Calculated properties

DFT (r2SCAN) predicts that ordered La3In0.5Ga0.5 (No. 187) has a density of states within about 0.2 eV of the Fermi level of 1.171 states/eV per atom.

DFT (PBEsol) gives Ti2NbCo8Al (No. 69) (+2% isotropic strain within the (001) plane) a density of states within about 0.4 eV of the Fermi level of 1.095 states/eV per atom, an energy relative to the unstrained cell of 9.251 meV/atom and a mean in-plane stress, positive in tension of 6.083 GPa.

TPSS gives CaRhAs (No. 131) an extinction coefficient at 193 nm of 1.512.

r2SCAN+D3(BJ) gives C6H12Se2 (No. 2) a volume of 10 Å³/atom.

In the lab, Mg0.2Zn0.8O (alloy, Fm-3m) shows a smallest direct gap of 4.73 eV (film, abstract says band gap). DFT-LDA predicts that ordered Mg0.2Zn0.8O (No. 71) has a theoretical smallest direct gap of 1.326 eV.

DFT (PBEsol) predicts that Fe4PtPd (No. 216) (spin-parallel state) has a volume of 12 Å³/atom.

HSEsol+SOC gives W2Ru5Ir (No. 38) a theoretical band gap of 0.0 eV.

SevenNet-l3i5 (machine-learned potential) predicts that YIn3AlN5 (No. 44) (in the ScIn3AlN5 lattice) has a bulk modulus of 155 GPa.

SevenNet-0 (machine-learned potential) gives MgLaNO (Pca21) a shear modulus (Hill average) of 32.06 GPa, a Young's modulus (Hill average) of 84.74 GPa, a Poisson's ratio (Hill average) of 0.322, a longitudinal speed of sound in a polycrystal of 4.920 km/s, a transverse speed of sound in a polycrystal of 2.523 km/s and an elastic Debye temperature of 334.4 K.

DFT (PBEsol) predicts that Y2Pt5P2 (P4/mmm) has a lowest optical phonon at the zone centre (negative if imaginary) of 60.48 cm⁻¹.

As measured, SiC (zinc-blende (B3, 3C), F-43m) has a bulk modulus of 221 GPa (powder, 300 K, in situ synchrotron XRD). DFT (PBEsol) predicts that SiC (I-4) has a bulk modulus of 198 GPa.

DFT (r2SCAN) predicts that MnFeGe (No. 194) (P = 6 GPa) (remark: doubtful) has a volume of 13 Å³/atom.

SCAN predicts that Pt2Cu3Au3 (P2/m) has a density of states within about 0.2 eV of the Fermi level of 0.378 states/eV per atom.

DFT (r2SCAN) predicts that RuCoAg2Al6 (No. 156) has a density of 5.644 g/cm³, a mean distance to the nearest neighbour of 2.498 Å, a lattice constant a of 4.199 Å, a lattice constant c of 10.36 Å and a mean distance from the Ag site to its 11 nearest neighbours of 2.734 Å.

MS-B86bl gives TaCoNi2 (No. 59) a density of states within about 0.2 eV of the Fermi level of 0.600 states/eV per atom.

In experiments on HgBr2 (Cmc21), the optical gap is 3.6 eV (from a Tauc plot, at an unstated temperature, by diffuse reflectance). r2SCAN+rVV10 gives HgBr2 (No. 36) a theoretical band gap of 2.6 eV.